compound; symmetry; system; functional; remark; result; experiment
rhombohedral magnesium hafnate (MgHfO3); R-3; neutral xenon interstitial (Xe_i), 70-atom supercell, referenced to the pure elements; DFT-PBEsol; doubtful: the cell isn't fully relaxed; defect formation enthalpy ΔHf 9.53 eV; -
cubic strontium titanate; -; bismuth dopant on a strontium site (Bi_Sr), on 1 of 8 sublattice sites; DFT-PBEsol; -; "calculated largest Eg near the Fermi energy 2.047 eV; calculated gap between the highest occupied and lowest unoccupied levels 0.000 eV"; undoped SrTiO3 (perovskite, Pm-3m): band gap 3.25 eV (ellipsometry)
tetragonal Ga10La2Ni; I4/mmm; neutral gallium vacancy (V_Ga) (site 3 of 4), simulation box of 26 atoms; HSE03; -; electronic density of states near the Fermi level (within about 0.4 eV) 0.259 states/eV per atom; -
tetragonal F2Sr2Te2Zn; P-4m2; chlorine dopant on a fluorine site (Cl_F) (site 2 of 2), on 1 of 8 sublattice sites; SevenNet-l3i5 (machine-learned potential); -; substitution energy 2.81 eV; -
cubic barium hexaboride (BaB6); Pm-3m; (1 1 0) facet, slab thickness = 9.0 Å; vdW-DF3-opt1; -; vacuum work function 4.76 eV; BaB6 (Pm-3m): work function 3.45 eV (thermionic emission)
hexagonal plutonium trichloride (PuCl3); P6_3/m; -; LDA+U; -; largest on-site spin moment 4.781 Bohr magnetons; -
orthorhombic scandium monogermanide (ScGe); Pnma; (0 0 1) facet, slab thickness = 10.8 Å; r²SCAN+SOC; -; calculated Eg 0.00 eV; -
trigonal As2MnSc3Zr3; P31m; -; r²SCAN+rVV10+SOC; -; electronic density of states near the Fermi level (within about 0.4 eV) 1.083 states/eV per atom; -